1. CuHFCl in R3m, +2% biaxial strain in the (0001) plane: PBE+D3(BJ) volume 18.0 Å³ per atom
2. Ru9Pt in P-6m2, at 1.5 GPa: GFN1-xTB (tight binding) volume 14.4 Å³ per atom
3. ordered Mg₀.₇₅Zn₀.₂₅Se in P4̄3m: DFT-r2SCAN volume 25.4 Å³ per atom
4. CaMg₂Sb₂ in P3̄m1, -1.5% biaxial strain in the (0001) plane: DFT-PBEsol volume 27.3 Å³ per atom [expt.: unstrained CaMg2Sb2 (P-3m1): volume = 28.51 Å³/atom (diffraction)]
5. β-Mn2V2O7 in C2/m, +2.4% uniaxial strain along [010]: MACE-MPA-0 (machine-learned potential) volume 13.5 Å³ per atom [expt.: unstrained Mn2V2O7 (C2/m): volume = 12.85 Å³/atom (diffraction)]
6. KFeZr₂O₆ in Amm2: PET-OMat-S (machine-learned potential) (remark: not the ground state) volume 14.5 Å³ per atom
7. Sr2CoMnO5 in Ima2: PBE+U volume 13.8 Å³ per atom
8. L12 TiPt₃: MEAM (force field) volume 15.3 Å³ per atom [expt.: volume = 14.80 Å³/atom (diffraction)]
9. MnFe₂ in P3̄m1, +0.75% biaxial strain in the (10-10) plane: MEAM (force field) volume 12.0 Å³ per atom
10. Cs2AuF4 in I4/mmm: DFT-PBEsol volume 21.6 Å³ per atom
11. RbFeO₂ (rubidium ferrite) in Pna2₁: PBE+U volume 18.1 Å³ per atom [expt.: RbFeO2 (Pbca): volume = 16.86 Å³/atom (298 K, diffraction)]
12. tau-boride Ta₂Ni₂₁B₆: DFT-PBE volume 10.0 Å³ per atom